First-principles data

According to r2SCANh, orthorhombic AuRb4I3 in Cmmm, orthorhombic has a volume of 48.7 Å³ per atom. At the PBEsol level, orthorhombic lanthanum monosilicide in Cmcm, orthorhombic shows a bulk modulus of 70 GPa. At the r2SCAN level, monoclinic NbHf7Mg16O32 in C2/m, monoclinic shows a shear modulus of 63 GPa and a Young's modulus of 166 GPa. At the RPBE level, the (0 1 0) face of orthorhombic Zr2ScN3 in Immm, orthorhombic shows an adsorption energy of CO by RPBE of -0.44 eV. At the LDA level, the (3 1 0) face of cubic PbGe7 in P-43m, cubic shows a surface energy of 0.87 J/m². According to a search for surface states (r2SCAN+rVV10), tetragonal Sn2HgMgP4 in I-4, tetragonal (remark: may differ on a face or cut of like energy) has a calculated reach of empty surface states into the gap of 0.00 eV, a calculated reach of filled surface states into the gap of 0.34 eV and a calculated part of the gap that surface states fill of 0.34 eV. According to r2SCAN, the (1 0 0) face of tetragonal AlMnPt2 in I4/mmm, tetragonal has a surface energy of 1.29 J/m². According to r2SCANh, ThHf2N4 in Cmcm has a magnetic moment of 0.00 μB per atom. At the r2SCAN level, ScIr2O6 in P21/m shows a formation energy of -1.62 eV per atom. According to a search for surface states (r2SCAN+rVV10), YCuTe2 in P2/m (remark: a narrow gap among heavy atoms, without spin-orbit coupling) has a calculated reach of empty surface states into the gap of 0.07 eV, a calculated reach of filled surface states into the gap of 0.03 eV and a calculated part of the gap that surface states fill of 0.10 eV. At the band alignment in G0W0 (on r2SCAN's bands) level, the (11-20) face of rhombohedral InSb3O6 in R-3, rhombohedral shows an ionisation energy by G0W0 at the most stable face of 6.65 eV and an electron affinity by G0W0 of 2.76 eV. At the r2SCAN+rVV10 level, 1T-titanium diselenide in P-3m1, trigonal shows a volume of 22.1 Å³ per atom. Experimentally, it has a volume of 21.60 Å³/atom (diffraction). According to r2SCAN, orthorhombic AlGaAsP in I212121, orthorhombic has an electronic permittivity by r2SCAN of 9.01. At the r2SCAN level, rhombohedral TiHCl in R-3m, rhombohedral shows an elongation of the equilibrium shape of 1 and a share of the equilibrium shape on its main form of face of 90 %. According to r2SCAN+rVV10, orthorhombic HgYCsTe3 in Cmcm, orthorhombic has a volume of 36.6 Å³ per atom. At the r2SCAN level, the (11-20) surface of Mn2Al5 in P63/mmc shows a work function of 4.12 eV. According to r2SCAN, hexagonal Zr3AlN2 in P63/mmc, hexagonal has a formation energy of -1.45 eV per atom. According to r2SCAN, the (0001) face of rhombohedral InScSe2 in R-3m, rhombohedral has a surface energy of 0.09 J/m². At the r2SCAN level, tetragonal Fe3Mn13 in P4/mmm, tetragonal shows a bulk modulus of 107 GPa. According to r2SCAN, Pr4Cu3Bi8 in P-42m has a bulk modulus of 62 GPa. According to r2SCAN, orthorhombic GeSeS in I212121, orthorhombic has a bulk modulus of 22 GPa. According to r2SCAN, tetragonal Sc2Sr3O5Br2 in I4/mmm, tetragonal has a bulk modulus of 50 GPa. According to r2SCAN, CoNiSi4 in P4/mmm has a calculated band gap of 0.00 eV. At the band alignment (HSE06, as a correction to r2SCAN+rVV10) level, the (0 0 1) face of monoclinic CdCu2SiTeSe3 in Cm, monoclinic (remark: from the mean of two faces 0.3 eV apart) shows a margin for making hydrogen at pH 7 by HSE06 of 0.25 eV, a margin for making oxygen at pH 7 by HSE06 of -0.06 eV and a limiting margin for splitting neutral water by HSE06 at the most stable face of -0.06 eV. According to r2SCAN, the (1 0 1) face of tetragonal pentamolybdenum trisilicide has a work function of 4.43 eV. At the r2SCAN level, orthorhombic Ir5Ru in Cmmm, orthorhombic shows a density of 20.90 g/cm³, an energy above competing phases of -4 meV/atom, a cohesive energy of 7.00 eV/atom and a states at Fermi level of 0.76 per eV per atom. According to HSE06, orthorhombic VMgO3 in Cmcm, orthorhombic has a formation energy of -2.78 eV per atom. According to r2SCAN+rVV10, Cu3SbTe3 in R-3 has a density of 6.82 g/cm³, an energy above competing phases of 82 meV/atom and a cohesive energy of 3.25 eV/atom. At the r2SCAN+U level, triclinic VNi12Ca7O32 in P1, triclinic shows a volume of 11.0 Å³ per atom. According to r2SCAN+rVV10, tetragonal SnIn2Te in I-42d, tetragonal has a calculated least direct gap of 0.12 eV. At the r2SCAN+D4 level, the (0001) face of nevskite (bismuth monoselenide) in P-3m1, trigonal shows a work function of 4.86 eV. At the HSE06 level, Na2MgSiO4 in Pc shows a volume of 12.7 Å³ per atom. As measured, it has a volume of 12.65 Å³/atom (diffraction).